Computed values

Calculations on the (010) surface of Bi5Sb7 in Cm (13.2 Å film) with r2SCAN meta-GGA yield a nearest-neighbor distance averaged over all atoms of 2.935 angstrom and a slab thickness d between the centres of the outermost atoms of 11.29 angstrom.

In experiments on undoped GaAs (sphalerite, F-43m), the band gap is 1.43 eV (at Γ). With r2SCAN meta-GGA, we obtain for Br substituting for As in WZ GaAs (1 in 24) a computed maximum bandgap in the neighbourhood of the Fermi energy of 0.858 eV and a computed HOMO-LUMO gap of 0.000 eV.

With HSE06 hybrid DFT, we obtain for a MgCuP(11-20) slab in P6_3mc (9.9 Å thin film) (remark: doubtful: the cells may differ in a second way, such as a distortion that only some of them made, so their differences needn't come from the stated change) a conduction band minimum below the vacuum level of 2.99 eV.

Calculations on a slab model of the (10-10) surface of Co2Ni2Cu (ca. 8 Å thick, in the ordered crystal's own setting, outermost Ni sites occupied by Pd) with GGA-PBEsol yield a computed E_gap of 0.00 eV.

With optB88-vdW, we obtain for Mg2Cd3Se2Te3 in Cm a computed maximum bandgap in the neighbourhood of the Fermi energy of 0.981 eV and a computed HOMO-LUMO gap of 0.981 eV.

With DFT-LDA, we obtain for the (010) surface of InBiO4 in Cmmm (10.6 Å film) a conduction band minimum below the vacuum level of 7.49 eV.

Calculations on YScAlIn3Te6 in C2 with mBEEF yield a V/N of 31.7 Å³/atom.

Calculations on Pb substituting for Si in orthorhombic PtSi in Pnma (6.25% Pb) with r2SCAN meta-GGA yield an average DOS within approximately ±0.4 eV of the Fermi level of 0.249 states/eV per atom.

With HSE06 hybrid DFT, we obtain for a neutral In monovacancy (V_In) (site 8 of 8) in In8P3Sb5 in R3m (supercell size: 48 atoms) a computed HOMO-LUMO gap of 0.000 eV.

With r2SCAN meta-GGA, we obtain for a Mn2Zr2CGe2(100) slab in I4/mmm (3.8 Å thin film) a nearest-neighbor distance averaged over all atoms of 2.297 angstrom, a slab thickness d between the centres of the outermost atoms of 2.850 angstrom and a smallest interatomic separation of 2.000 angstrom.

Calculations on Cu6SbAsSe8 in Amm2 with PET-OMat-S (machine-learned potential) yield a V/N of 22.9 Å³/atom.

With HISS, we obtain for Ra2ZrO4 in I4/mmm a computed direct gap E_g,dir of 5.569 eV.

Calculations on As substituting for Si (As_Si) in V3Mn4Si in R-3m (1-in-4 replacement) with r2SCAN meta-GGA (remark: doubtful) yield a lattice parameter along the a axis of 4.014 angstrom, a lattice parameter c of 19.89 angstrom, a mean dopant-site bond length (CN = 14) of 2.635 angstrom and a relative change in mean atomic volume of 0.000 %.

With GGA-PBEsol, we obtain for Ta substituting for Rh (Ta_Rh) in NbRh in P4/mmm (1-in-16 replacement) an average DOS within approximately ±0.4 eV of the Fermi level of 0.803 states/eV per atom.

Calculations on Sb substituting for Sn (site 2 of 3) in CaPd6Sn6 in C2/m (1 in 12) with r2SCAN meta-GGA yield an average DOS within approximately ±0.4 eV of the Fermi level of 0.391 states/eV per atom.

In the lab, SiO2 (P3221) shows a C44 of 58 GPa (α-quartz, single crystal, approximately constant field), a longitudinal speed of sound of 6.04 km/s (quartz), a transverse speed of sound of 4.09 km/s (295 K, Voigt-Reuss-Hill average of measured elastic constants) and a Debye temperature of 572 K (alpha-quartz, single crystal, 298 K, from elastic constants). With GGA-PBEsol, we obtain for α-quartz silica an elastic tensor component C44 of 52.42 GPa, a longitudinal sound speed in the polycrystalline material of 5.646 km s⁻¹, a polycrystalline transverse sound velocity of 3.914 km s⁻¹ and a Debye temperature from elastic constants of 540.3 K.

With HSE06 hybrid DFT, we obtain for a neutral Se monovacancy (V_Se) (site 4 of 4) in ZnIn3AsSe4 in P1 (36-atom cell, μ_i = μ_i(pure element)) a formation energy E_f of 2.23 eV.

With r²SCAN+D3(BJ), we obtain for Si substituting for Nb (Si_Nb) in Nb3Se4 in P6_3/m (1-in-12 replacement) an average DOS within approximately ±0.4 eV of the Fermi level of 0.370 states/eV per atom.

Calculations on ZnGa2PoTe3 in Cm with GGA-PBEsol yield a mass density of 6.261 g/cm^3, a nearest-neighbor distance averaged over all atoms of 2.653 angstrom, a lattice parameter along the a axis of 8.358 angstrom, a b of 8.438 angstrom, a lattice parameter c of 7.268 angstrom and a β angle of the conventional unit cell of 124.5 °.

With GGA-PBEsol, we obtain for Sc substituting for Cu (Sc_Cu) in infinite-layer CaCuO2 (1-in-8 replacement) an average DOS within approximately ±0.4 eV of the Fermi level of 0.153 states/eV per atom.

In the lab, ZnGeP2 (I-42d) shows a band gap of 2.05 eV (experimental pseudodirect gap quoted from Landolt-Börnstein). Calculations on chalcopyrite ZnGeP2 in I-42d with HSE06 hybrid DFT yield a computed maximum bandgap in the neighbourhood of the Fermi energy of 1.911 eV and a computed HOMO-LUMO gap of 1.911 eV.

With N12, we obtain for As substituting for S (As_S) in MoSCl3 in P-1 (1-in-8 replacement) (remark: doubtful: it includes the strain energy of another functional's geometry) a substitution energy of 0.13 eV.

With r²SCAN-L, we obtain for GaSbSe2Te in P3m1 an average DOS within approximately ±0.4 eV of the Fermi level of 0.151 states/eV per atom.

Calculations on CaIn2TeS3 in C2 with r2SCAN meta-GGA (remark: doubtful: the cell and its end members may not have kept one structure) yield an excess enthalpy over a mechanical mixture of I422 CaIn2Te4 and I422 CaIn2S4 of 26.05 meV/atom.